Computed values

WC run on Cu1 N2 Zr1 (No. 156) finished: DOS within ~0.2 eV of E_F = 0.952 states/eV per atom, mean magnitude of the group velocity on the Fermi surface = 2.383 10⁵ m/s
WC run on S4 Sc5 Sn1 (No. 87) finished: DOS within ~0.2 eV of E_F = 0.467 states/eV per atom
r2SCAN-L run on Ag2Cu3PdSn2 (Pm) finished: DOS within ~0.2 eV of E_F = 0.319 states/eV per atom
DFT-PBEsol run on Bi1 La1 (No. 123), on the lattice of LaSb finished: DOS within ~0.2 eV of E_F = 0.478 states/eV per atom, G_Hill = 25.00 GPa, E_Hill = 67.47 GPa, elastic stiffness coefficient c11 = 129.8 GPa, elastic stiffness coefficient c12 = 56.54 GPa, elastic stiffness coefficient c13 = 43.41 GPa
DFT (LDA) run on In4 Pb1 (No. 164) finished: DOS within ~0.2 eV of E_F = 0.431 states/eV per atom
DFT-PBEsol run on MgTiPt4Ga2 (Amm2) finished: DOS within ~0.2 eV of E_F = 0.464 states/eV per atom
DFT-r2SCAN run on Ni3 Pb4 Pt2 (No. 156), at 9 GPa finished: DOS within ~0.2 eV of E_F = 0.454 states/eV per atom
DFT-HSE06 run on Li3 Sb1 Te4 (No. 65) finished: DOS within ~0.2 eV of E_F = 0.170 states/eV per atom
DFT-HSE06 run on Hf3 In2 Ta3 (No. 107) finished: DOS within ~0.2 eV of E_F = 0.512 states/eV per atom
r2SCAN+rVV10 run on Cr1 Mn2 Se6 (No. 12) finished: DOS within ~0.2 eV of E_F = 0.288 states/eV per atom, spin polarization near the Fermi level = 58.04 %, largest local magnetic moment (spin contribution) = 3.314 Bohr magnetons
DFT (LDA) run on Hf2 S5 Te1 V1 (No. 156) finished: DOS within ~0.2 eV of E_F = 0.389 states/eV per atom, spin polarization near the Fermi level = 66.73 %, largest local magnetic moment (spin contribution) = 1.164 Bohr magnetons
r2SCAN-L run on C2 La1 (No. 225), on the lattice of LaN2 finished: DOS within ~0.2 eV of E_F = 0.889 states/eV per atom, mean magnitude of the group velocity on the Fermi surface = 5.081 10⁵ m/s
rev-vdW-DF2 run on Ni5AgSn2 (R3m), at 2 GPa finished: DOS within ~0.2 eV of E_F = 0.657 states/eV per atom
optB88-vdW run on Ca4Ni4Ga (C2/m) finished: DOS within ~0.2 eV of E_F = 0.556 states/eV per atom
DFT-r2SCAN run on D022 Mn3Ga (No. 139), at 4 GPa finished: DOS within ~0.2 eV of E_F = 0.490 states/eV per atom, mean magnitude of the group velocity on the Fermi surface = 2.803 10⁵ m/s, spin polarization near the Fermi level = -34.25 %, largest local magnetic moment (spin contribution) = 3.069 Bohr magnetons, ΔH relative to P63/mmc = 52.22 meV per atom [experiment: Mn3Ga (I4/mmm) at ambient pressure: ordered moment = 2 μB (powder, for Mn, neutron diffraction)]
DFT-HSE06 run on N1 V4 (No. 221), +0.5% biaxial strain in the (110) plane finished: DOS within ~0.2 eV of E_F = 0.586 states/eV per atom, E_strain = -5.751 meV per atom, avg. in-plane stress (+ = tension) = -9.081 GPa
DFT-r2SCAN run on Co3 Cu2 Ni1 (No. 99), -0.5% biaxial strain in the (001) plane finished: DOS within ~0.2 eV of E_F = 0.653 states/eV per atom, spin polarization near the Fermi level = -57.82 %, largest local magnetic moment (spin contribution) = 1.927 Bohr magnetons, E_strain = 0.459 meV per atom, avg. in-plane stress (+ = tension) = -1.288 GPa
OFR2 run on CuAg6 (R-3m), at 10 GPa finished: DOS within ~0.2 eV of E_F = 0.277 states/eV per atom
vdW-DF-cx run on Nb6Si2BC (C2/m) finished: DOS within ~0.2 eV of E_F = 0.409 states/eV per atom
PBEsol+SOC run on Pd2 Pt2 Rh1 (No. 12) finished: DOS within ~0.2 eV of E_F = 1.784 states/eV per atom
DFT-r2SCAN run on Sc6RuTe2 (P-62m), -0.75% uniaxial strain along [1-100] (remark: doubtful: the cells may differ in a second way, such as a distortion that only some of them made, so their differences needn't come from the stated change) finished: DOS within ~0.2 eV of E_F = 0.907 states/eV per atom
MS1 run on WSnS2Se2 (R3m), at 3 GPa finished: DOS within ~0.2 eV of E_F = 0.132 states/eV per atom
TASK run on Cu1 N1 S1 Sn1 (No. 166) finished: DOS within ~0.2 eV of E_F = 0.205 states/eV per atom
BEEF-vdW run on θ-Al2Cu (I4/mcm), -2.4% biaxial strain in the (100) plane finished: DOS within ~0.2 eV of E_F = 0.327 states/eV per atom
r2SCAN+SOC run on Ag7Ga (Fmmm) finished: DOS within ~0.2 eV of E_F = 0.271 states/eV per atom
WC run on Ag1 Cu4 Ni1 Sn2 (No. 6) finished: DOS within ~0.2 eV of E_F = 0.391 states/eV per atom
DFT-PBEsol run on Ag1 Al5 Cu1 Pt1 (No. 99), on the lattice of CoPtCuAl5 finished: DOS within ~0.2 eV of E_F = 0.344 states/eV per atom
DFT-PBEsol run on Ti5Ag3Ga2 (P3m1) finished: DOS within ~0.2 eV of E_F = 0.826 states/eV per atom, spin polarization near the Fermi level = -9.16 %, largest local magnetic moment (spin contribution) = 0.297 Bohr magnetons
r2SCAN+rVV10 run on Se2 Ti1 (No. 186) finished: DOS within ~0.2 eV of E_F = 0.261 states/eV per atom
DFT-PBEsol run on Ag1 Cu2 Ir3 (No. 156) finished: DOS within ~0.2 eV of E_F = 0.828 states/eV per atom
DFT-PBEsol run on Co2 Hf2 In1 Ir2 Pb1 (No. 115) finished: DOS within ~0.2 eV of E_F = 0.447 states/eV per atom, spin polarization near the Fermi level = 16.42 %, largest local magnetic moment (spin contribution) = 1.229 Bohr magnetons
DFT-PBEsol run on Ag2 Al5 Cu3 (No. 8), -1.6% biaxial strain in the (100) plane finished: DOS within ~0.2 eV of E_F = 0.227 states/eV per atom, E_strain = 5.274 meV per atom, avg. in-plane stress (+ = tension) = -3.590 GPa